Calculated properties

LDA predicts that AlBiSe (P2₁/m) has a volume of 28.4 Å³/atom.

r2SCAN gives WMo₂O₈ (P3̄m1) ((0001) biaxial strain, ε∥ = +3%, ε⊥ = 0) a density of states within about 0.4 eV of the Fermi level of 0.299 states/eV per atom.

HSE03 gives Mg₃ZnSeTe₃ (Pm) a computed smallest direct gap of 2.180 eV and a hole mass (harmonic mean over directions) of 0.388 m_e.

LDA+U gives AgCuAl₂O₄ (P6̄m2) (-3.6% isotropic strain within the (0001) plane) a lowest optical phonon at the zone centre (negative if imaginary) of 58.71 cm⁻¹, a mean electronic relative permittivity of 5.561, a long-wavelength refractive index (mean over directions) of 2.358 and a birefringence (extraordinary less ordinary index) of -0.166.

PBEsol on HSE06 bands + spin-orbit coupling gives MgZn3O4 (I-42m) (+0.5% uniaxial strain along [100]) an electron mobility at 300 K (mean over directions) of 217.1 cm²/(V s), an electron mobility at 300 K (along the stress) of 220.5 cm²/(V s) and an electron mobility at 300 K (across the stress, on average) of 215.3 cm²/(V s).

LDA predicts that BaCdSn (Cmcm) has a computed band gap of 0.00 eV.

vdW-DF3-opt1 predicts that PdO₂ (P3̄m1) has a hole mass (harmonic mean over directions) of 3.160 m_e, a shear modulus (Hill average) of 50.36 GPa, a Young's modulus (Hill average) of 124.9 GPa, an elastic constant C11 of 324.5 GPa and an elastic constant C12 of 88.80 GPa.

r2SCAN gives Ca3SSe2 (P-3m1) an electron effective mass of 0.41 m_e.

r2SCAN predicts that Ba₂SrO₃ (Cmcm) (P = 1.5 GPa) has a static dielectric constant of 18.3.

HSE06 predicts that SrAlSnH (P3m1) has a volume of 22.4 Å³/atom.

PBEsol gives FrPb₂F₅ (I4/mmm) (remark: doubtful: two programs disagree under PBEsol) a static dielectric constant of 19.4.

r2SCAN predicts that Cs₂Na₂Mg₄As₃P (I4mm) has a static dielectric constant of 12.3.

B1WC gives Ca2MnN2 (C2/m) a computed smallest direct gap of 1.151 eV and a largest spin moment on one atom of 2.495 μB.

PBEsol predicts that chalcopyrite ZnGeP₂ (I4̄2d) has a formation energy of -0.21 eV/atom. In experiments on it, the formation enthalpy is -96.7 kJ/mol.

PET-MAD-S 1.6 (machine-learned potential) predicts that AgAlS2 (Pna21) (at 2 GPa) has a volume of 20.7 Å³/atom. As measured, AgAlS2 (P3m1) at ambient pressure has a volume of 18.14 Å³/atom (diffraction).

PBEsol gives CaMgCu (P4/nmm) a density of states within about 0.2 eV of the Fermi level of 0.581 states/eV per atom, a shear modulus (Hill average) of 20.15 GPa, a Young's modulus (Hill average) of 52.08 GPa, an elastic constant C11 of 62.26 GPa, an elastic constant C12 of 35.94 GPa and an elastic constant C13 of 29.39 GPa.

vdW-DF3-opt2 gives ScTiNi₄Al₂ (P4/mmm) a density of states within about 0.2 eV of the Fermi level of 0.666 states/eV per atom.

HSE06+D3(BJ) gives MgVI4 (R-3m) a volume of 31.3 Å³/atom.

r2SCAN+rVV10 gives Cd3Zn3Te5Se (Cm) a density of 5.842 g/cm³, a mean distance to the nearest neighbour of 2.636 Å, a lattice constant a of 7.460 Å, a lattice constant b of 11.98 Å, a lattice constant c of 8.476 Å and a β of the conventional cell of 110.3 °.

r2SCAN gives Be2Pb3S3Se2 (R-3m) a density of 6.925 g/cm³, a mean distance to the nearest neighbour of 2.687 Å, a lattice constant a of 3.837 Å, a lattice constant c of 50.42 Å and a mean distance from the Be site to its 6 nearest neighbours of 2.535 Å.

SCAN+rVV10 gives GeCl₄ (I4̄2m) a formation energy of -1.11 eV/atom.

PBEsol gives Sr₃SeTe₂ (P3̄m1) a density of 4.883 g/cm³, a mean distance to the nearest neighbour of 3.214 Å, a lattice constant a of 4.569 Å, a lattice constant c of 11.23 Å and a mean distance from the Sr site to its 6 nearest neighbours of 3.236 Å.

HSE06 gives V₄GaGeC₂ (P6̄m2) a density of states within about 0.2 eV of the Fermi level of 0.309 states/eV per atom.

PET-OMAD-S (machine-learned potential) gives PtIrSi (F-43m) a shear modulus (Hill average) of 87.69 GPa, a Young's modulus (Hill average) of 234.8 GPa, an elastic constant C11 of 444.1 GPa, an elastic constant C12 of 142.8 GPa, an elastic constant C44 of 60.06 GPa and a Poisson's ratio (Hill average) of 0.339.

LDA gives MgCuIn (I4mm) (remark: doubtful: it includes the strain energy of another functional's geometry) a formation energy of -0.02 eV/atom.

rVV10 gives Ti3TeS5 (Cm) (remark: doubtful: the cell and its end members may not have kept one structure) an energy of mixing from TiTe2 and TiS2 in the R3m structure of -9.738 meV/atom.

PBEsol gives SiTe₂ (I4̄2d) (uniaxially strained by +1.6% along [001], zero transverse strain) a computed smallest direct gap of 1.357 eV.

r2SCAN predicts that Ge7STe6 (R-3m) has a formation energy of 0.00 eV/atom.

r2SCAN gives NbTi₂ (Fd3̄m) a spin polarisation near the Fermi level of -3.69 %, a largest spin moment on one atom of 0.805 μB, a Drude plasma energy (mean over directions) of 3.444 eV and a resistivity times mean free path, ρλ (mean over directions) of 12.57 10⁻¹⁶ Ω m².

rev-vdW-DF2 predicts that Ba₂IrZnN (P4/mmm) (remark: without LO-TO splitting) has a highest zone-center phonon of 784 cm-1.

r2SCAN+rVV10 predicts that Co2NiAl3 (P4/mmm) has a computed band gap of 0.00 eV.

r2SCAN gives SrGeF₆ (Fm3̄m) (+2.4% isotropic strain within the (111) plane) (remark: without LO-TO splitting) a highest zone-center phonon of 654 cm-1.